DFT results

hexagonal gallium nitride, arsenic-on-gallium substitution (As_Ga), net spin 0 μB at charge +2 and 1 μB at charge +1 | DD-r2SCAN (remark: one charge is never the lowest (negative U); such values missed their lab check) | relaxation energy in charge state +2, from the equilibrium geometry of charge state +1 1.66 eV | SHR in charge state +2, from the geometry of charge state +1 25 | 1D effective phonon energy ħΩ, charge +2, +2/+1 CCD 64 meV | 1D effective phonon energy ħΩ, charge +1, +2/+1 CCD 41 meV | luminescence band width at 0 K for capture of a hole by the defect with charge +1 0.65 eV
L10 PdCd | DFT (PBEsol) | length of lattice vector a 2.998 Å | lattice parameter c 3.665 Å [experimental value: a = 3.028, c = 3.631 Å (diffraction)]
H-terminated Si(001)-(2×1) except at the reaction site, reaction SbCl3(g) → SbCl2* + Cl* (dissociative adsorption) at the two atoms of one dimer (bare Si and bare Si), 2.36 nm² cell | RPBE//r2SCAN+rVV10 (remark: not checked against measurements) | adsorption energy prior to reaction, negative for binding 0.36 eV | overall reaction energy, from the separated reactants to the product -1.75 eV
clean W(110), tricarbonyl(cycloheptatriene)molybdenum adsorbed on a full inhibitor layer of acetic acid (bound by AcOH → C2H3O2* + ½ H2; 7.4 per nm²), less one molecule per cell,, 1.48 nm² cell | rev-vdW-DF2//r2SCAN+rVV10 (remark: not checked against measurements) | non-dissociative adsorption energy (negative if bound) -0.45 eV